First-principles data

Crystal & Symmetry & Case & Functional & Atomic volume [Å³ per atom] & measured \\
\hline
CoSi2 & I4/mcm & - & HSE06 & 11.7 & CoSi2 (Fm-3m): volume 12.87 Å³/atom (diffraction) \\
AgInI₄ & I4̄ & at 3 GPa & HISS+SOC & 35.4 & - \\
Cr3Si-type V₃Ge & - & under uniaxial strain of +2.4% in the [110] direction & PBEsol & 13.1 & unstrained V3Ge (Pm-3n): volume 13.61 Å³/atom (diffraction) \\
CsKLi₂Te₂ & P4mm & - & r²SCAN+D3(BJ) & 32.5 & - \\
TiZr₂S₃Se₃ & P3m1 & - & rVV10 & 23.4 & - \\
CdZn4O5 & R3m & - & PBEsol+D3(BJ) & 12.4 & - \\
Ag₂CuSnS₄ & I4̄ & - & vdW-DF3-opt2 & 22.1 & - \\
YNiC₂ & Amm2 & - & SG4 & 11.8 & - \\
AcTlTe2 & R-3m & - & r²SCAN & 40.8 & - \\
MgMoN2 & P63/mmc & +3% biaxial strain in the (0001) plane & SevenNet-0+D3(BJ) (machine-learned potential) & 10.0 & unstrained MgMoN2 (P63/mmc): volume 9.68 Å³/atom (298 K, diffraction) \\
ordered Mg₀.₆Zn₀.₄O & C2/m & - & HSE06 & 9.5 & - \\
Zr₂CoNi & P2₁/m & - & r²SCAN & 16.3 & - \\